{"compound": "LaAlSeS", "space_group": "Pm", "method": "BEEF-vdW", "volume [Å³ per atom]": 24.3}
{"compound": "CdSe (cadmium(II) selenide)", "space_group": "R3m", "measured": "CdSe (P63mc): volume 28.05 Å³/atom (diffraction)", "method": "DFT-PBEsol", "volume [Å³ per atom]": 28.1}